r2SCAN meta-GGA run on TiNiAuZn (space group F-43m) finished: volume = 14 Å³ per atom
r2SCAN meta-GGA run on KTl3(SeO3)2 (space group P-3m1) finished: volume = 20 Å³ per atom
r2SCAN meta-GGA run on CaAg4ZnGa2 (space group R-3m) finished: volume = 19 Å³ per atom
r2SCAN+rVV10 run on Cu2GaTe3 (space group Cc) finished: volume = 26 Å³ per atom
r2SCAN meta-GGA run on Sc5AgIn4 (space group P4/mmm) finished: volume = 22 Å³ per atom
r2SCAN+rVV10 run on C16H14N2O3 (space group P-1) finished: volume = 10 Å³ per atom
r2SCAN meta-GGA run on Sm5Tl3 (space group I4/mcm) finished: volume = 30 Å³ per atom
r2SCAN meta-GGA run on Ca2Cu17 (space group R-3m) finished: volume = 14 Å³ per atom
r2SCAN meta-GGA run on Ho5Tc2O12 (space group C2/m) finished: volume = 13 Å³ per atom
r2SCAN meta-GGA run on LaAc3N4 (space group Cmmm) finished: volume = 21 Å³ per atom
r2SCAN+rVV10 run on BaYAuSe2S (space group Cmcm) finished: volume = 25 Å³ per atom
r2SCAN+rVV10 run on Sn5BiSb4 (space group I4/mmm) finished: volume = 29 Å³ per atom
r2SCAN+rVV10 run on Ba2Pd4Bi3Sb (space group P-4m2) finished: volume = 26 Å³ per atom
r2SCAN meta-GGA run on SrRhAsO6 (space group P312) finished: volume = 13 Å³ per atom
r2SCAN meta-GGA run on Yb3Ag2Al7 (space group R-3m) finished: volume = 19 Å³ per atom
r2SCAN meta-GGA run on CaMn2Ge2 (space group I4/mmm) finished: volume = 19 Å³ per atom [lab value: volume = 18.92 Å³/atom (diffraction)]
r2SCAN+rVV10 run on Cs3CaHg2Br9 (space group P-3m1) finished: volume = 35 Å³ per atom
r2SCAN meta-GGA run on Ag2In5 (space group I4/mmm) finished: volume = 23 Å³ per atom
r2SCAN meta-GGA run on Sc6AsP3 (space group P2_1/m) finished: volume = 20 Å³ per atom
r2SCAN meta-GGA run on CrCuAl2 (space group P4/mmm) finished: volume = 14 Å³ per atom
r2SCAN+rVV10 run on AuNb2Se6 (space group C2/m) finished: volume = 23 Å³ per atom
r2SCAN meta-GGA run on HfTiRh6 (space group P4/mmm) finished: volume = 14 Å³ per atom
r2SCAN meta-GGA run on MnRu5Ga4 (space group P4/mmm) finished: volume = 13 Å³ per atom
r2SCAN+rVV10 run on SrCuBi (space group P6_3/mmc) finished: volume = 27 Å³ per atom
r2SCAN+U run on MgZn2Mn3O8 (space group P1) finished: volume = 10 Å³ per atom
r2SCAN meta-GGA run on PrGa6 (space group P4/nbm) finished: volume = 20 Å³ per atom
r2SCAN meta-GGA run on ScAl2B28 (space group P1) finished: volume = 8 Å³ per atom
r2SCAN+rVV10 run on Ba6AsS4 (space group Cmcm) finished: volume = 35 Å³ per atom
r2SCAN meta-GGA run on Ni3PtN (space group Pm-3m) finished: volume = 11 Å³ per atom
r2SCAN+rVV10 run on SbF3 (space group Pnma) finished: volume = 15 Å³ per atom [lab value: SbF3 (Ama2): volume = 16.76 Å³/atom (diffraction)]
r2SCAN meta-GGA run on Ni3InTe2 (space group I4/mmm) finished: volume = 20 Å³ per atom
r2SCAN meta-GGA run on SrLuIO6 (space group P-31c) finished: volume = 15 Å³ per atom